Q: What does DFT (PBEsol) give for RuCoSi (P4/nmm)?
A: The average volume per atom is 11.9 Å3/atom.

Q: What does PET-MAD-S 1.6 (machine-learned potential) give for Ag3AsO4 (P-43n)?
A: The average volume per atom is 14.5 Å3/atom.
Experimentally, it has a volume of 14.31 Å³/atom (diffraction).

Q: What does vdW-DF3-opt2 give for TiTa3B4 (Pmm2)?
A: The average volume per atom is 11.0 Å3/atom.

Task: estimate the OFR2 result for V5Nb3 (P4/mmm).
Answer: average volume per atom 14.9 Å3/atom

Task: estimate the PET-OMAD-S (machine-learned potential) result for ordered Cd0.5Hg0.5Se (P4/mmm).
Answer: average volume per atom 22.5 Å3/atom

Q: What does HSE06+D3 give for Sb4O2S2TeSe (P-1) (P-1 configuration, 67% heteroatomic pairs)?
A: The average volume per atom is 24.1 Å3/atom.

Task: estimate the r2SCAN meta-GGA result for Sc8Ru6CoRh (Cmmm) (+3% uniaxial strain along [010]).
Answer: average volume per atom 16.5 Å3/atom

Q: What does rVV10 give for C22H4F8O2 (P-1)?
A: The average volume per atom is 10.5 Å3/atom.
When it is measured, the volume is 11.08 Å³/atom (296 K, diffraction).

Task: estimate the PET-OMat-S (machine-learned potential) result for Au2CdGeS4 (Pmn21).
Answer: average volume per atom 25.1 Å3/atom

Task: estimate the PET-OMat-S (machine-learned potential) result for Na2Ba2UO2S4 (P-1) ((001) biaxial strain, ε = +3%).
Answer: average volume per atom 24.8 Å3/atom
As measured, unstrained Na2Ba2UO2S4 (P-1) has a volume of 22.92 Å³/atom (100 K, diffraction).

Task: estimate the DFT (PBEsol) result for NbW4Mo2 (Cm) ((001) biaxial strain, ε = +1.5%).
Answer: average volume per atom 16.1 Å3/atom

Q: What does PET-MAD-S 1.6 (machine-learned potential) give for Ca5Bi2O2 (P4/mmm) ((001) biaxial strain, ε = +3.6%)?
A: The average volume per atom is 25.7 Å3/atom.

Task: estimate the OFR2 result for CoNi2In3 (P4/mmm).
Answer: average volume per atom 14.8 Å3/atom

Task: estimate the PET-OMat-S (machine-learned potential) result for InGa6P7 (I-4m2).
Answer: average volume per atom 21.6 Å3/atom

Task: estimate the PET-OMat-S (machine-learned potential) result for NbMoSi2C4 (P3m1) (P3m1 configuration, 10% heteroatomic pairs).
Answer: average volume per atom 12.0 Å3/atom

Task: estimate the r2SCAN meta-GGA result for BaVS3 (Pm-3m) (under 6 GPa) (remark: doubtful).
Answer: average volume per atom 20.0 Å3/atom
Experimentally, BaVS3 (P63/mmc) at ambient pressure has a volume of 21.97 Å³/atom (diffraction).